DFT results

Within TPSS, HfAsP (P4/nmm) is found to have a computed band gap of 0.0 eV.
Na3ScCl6 (R-3) was studied in BEEF-vdW, where its formation energy equals -2.1 eV/atom.
AlAu3 (Pm-3m) was studied in PET-OMat-S (machine-learned potential) (remark: without LO-TO splitting), where its highest zone-center phonon equals 149 cm-1.
Within PBEsol, Cs4Ca4SbPAs2 (I4mm) is found to have a mean electronic relative permittivity of 6.250, a long-wavelength refractive index (mean over directions) of 2.500 and a birefringence (extraordinary less ordinary index) of -0.056.
Within TASK, CaTa2O6 (C2/m) is found to have a computed smallest direct gap of 5.322 eV.
NaRb2TlF6 (R-3) was studied in r²SCAN, where its lattice constant a equals 6.230 Å, its lattice constant c equals 15.17 Å, its density equals 5.005 g/cm³, its mean distance to the nearest neighbour equals 2.331 Å, its shortest distance from Na to its first shell of neighbours equals 2.244 Å and its longest distance from Na to its first shell of neighbours equals 2.244 Å.
Within LDA, CaMgS2 (P4/mmm) is found to have a lowest optical phonon at the zone centre (negative if imaginary) of 114.2 cm⁻¹.
TiVCo2Bi2 (P-4m2) was studied in PBEsol, where its transverse speed of sound in a polycrystal equals 2.144 km/s and its elastic Debye temperature equals 277.1 K.
Within r²SCAN, BaSrLu2Se6 (Cm) is found to have a lowest optical phonon at the zone centre (negative if imaginary) of 50.58 cm⁻¹, a mean electronic relative permittivity of 5.882 and a long-wavelength refractive index (mean over directions) of 2.425.
Ti2SiC (P4/mmm) was studied in LDA, where its formation energy equals -0.3 eV/atom.
Within LDA, InGa4P4Sb (R3m) is found to have a volume of 22 Å³/atom.
Within SG4, Zr2CdZn6 (P6/mmm) (remark: without LO-TO splitting) is found to have a highest zone-center phonon of 227 cm-1.
Fe2Pd3Ag (P4/mmm) was studied in SevenNet-0 (machine-learned potential), where its highest zone-centre vibration of the computed cell equals 247.1 cm⁻¹.
Cd3Hg2Te5 (I-4m2) was studied in PET-OMAD-S (machine-learned potential), where its volume equals 34 Å³/atom.
Within BLYP, Sn4SSeTe2 (R3m) is found to have a formation energy of -0.3 eV/atom.
CaGeP2O8 (C2/m) was studied in PBEsol, where its elastic Debye temperature equals 599.7 K.
Within r²SCAN, MgMoAu2 (P4/mmm) (remark: doubtful) is found to have a density of states within about 0.2 eV of the Fermi level of 0.487 states/eV per atom.
Within r²SCAN, Ba2BiSbO6 (R-3) is found to have a lattice constant a of 6.080 Å, a lattice constant c of 14.73 Å, a density of 7.409 g/cm³ and a mean distance to the nearest neighbour of 2.186 Å. Measurements on it find a = 6.057, c = 14.781 Å (diffraction).
HfTi3Se8 (P1) was studied in SCAN (remark: doubtful: it includes the strain energy of another functional's geometry), where its energy of mixing from HfSe2 and TiSe2 in the P21/c structure equals 7.877 meV/atom.
Ir3Mg (Cmmm) was studied in r²SCAN+SOC, where its density of states within about 0.2 eV of the Fermi level equals 0.758 states/eV per atom and its mean Fermi velocity equals 4.497 10⁵ m/s.
SrAg4P2 (R-3m) was studied in r²SCAN, where its volume equals 20 Å³/atom.
Within SOGGA, RhZn2Ga (P63/mmc) is found to have a computed band gap of 0.0 eV.
AlGa3Te4 (Pm-3m) was studied in PBEsol, where its formation energy equals -0.3 eV/atom.
Al2CO (R-3m) was studied in r²SCAN, where its formation energy equals -1.5 eV/atom.
Within PBEsol, Ga2SSe2 (I41md) is found to have a hole mass (harmonic mean over directions) of 0.382 m_e, a shear modulus (Hill average) of 11.19 GPa, a Young's modulus (Hill average) of 29.53 GPa, an elastic constant C11 of 72.66 GPa and an elastic constant C12 of 13.57 GPa.
Within rev-vdW-DF2, wurtzite InAs (remark: without LO-TO splitting) is found to have a highest zone-center phonon of 207 cm-1. Experiment gives InAs (P63mc) a highest zone-centre phonon of 217.2 cm⁻¹ (nanostructure, 78 K, Raman scattering).
Within r²SCAN, TbCo2B2 (I4/mmm) (remark: not the ground state) is found to have a formation energy of -0.5 eV/atom.
Within HSE06, SrMgLa2 (Pmm2) is found to have a bulk modulus of 20 GPa.
Within MS-PBEl, LiGaSTe (I212121) is found to have a volume of 25 Å³/atom.
KBeSb (P-6m2) was studied in HSEsol, where its computed smallest direct gap equals 1.728 eV.
GeSi2 (I-4m2) ((001) biaxial strain, ε = -3%) was studied in SCAN, where its volume equals 20 Å³/atom.
Within TM, Cs2LiAlF6 (P-3m1) is found to have a volume of 16 Å³/atom.